Task: estimate the HSEsol result for ZnNaCs2F6 (Fm-3m, no. 225) (external pressure of 8 GPa).
Answer: cell volume per atom 14.1 Å³ per atom

Q: What does PBEsol give for Be2Cs2BrCl5 (Cm, no. 8)?
A: The cell volume per atom is 28.7 Å³ per atom.

Q: What does PBEsol give for Pd2PtAl (P4/mmm)?
A: The cell volume per atom is 14.3 Å³ per atom.

Task: estimate the r²SCAN result for GaCa3N3 (P4/mmm, no. 123).
Answer: cell volume per atom 16.2 Å³ per atom

Task: estimate the r²SCAN result for NaBeAs (P-6m2).
Answer: cell volume per atom 19.0 Å³ per atom
In the lab, NaBeAs (P63/mmc) shows a volume of 18.85 Å³/atom (diffraction).

Q: What does MACE-MPA-0+D3(BJ) (machine-learned potential) give for CdHgZn2S4 (Cm) (-0.75% uniaxial strain along [010])?
A: The cell volume per atom is 22.3 Å³ per atom.

Task: estimate the PET-OMat-S (machine-learned potential) result for Hg2ZnCdSTe3 (Amm2, no. 38).
Answer: cell volume per atom 32.2 Å³ per atom

Q: What does HSE06 give for Ga2STe2 (I4_1md, no. 109)?
A: The cell volume per atom is 34.6 Å³ per atom.

Task: estimate the PBEsol result for SnCuBaGe2 (I4mm, no. 107).
Answer: cell volume per atom 22.4 Å³ per atom

Task: estimate the vdW-DF3-opt1 result for Cd4MgS2Se3 (R3m, no. 160).
Answer: cell volume per atom 26.6 Å³ per atom

Q: What does HSE06 give for Pd2ZrLaSb2 (P-3m1, no. 164)?
A: The cell volume per atom is 22.4 Å³ per atom.

Task: estimate the vdW-DF result for NiPtMo2 (Pmmm, no. 47).
Answer: cell volume per atom 14.9 Å³ per atom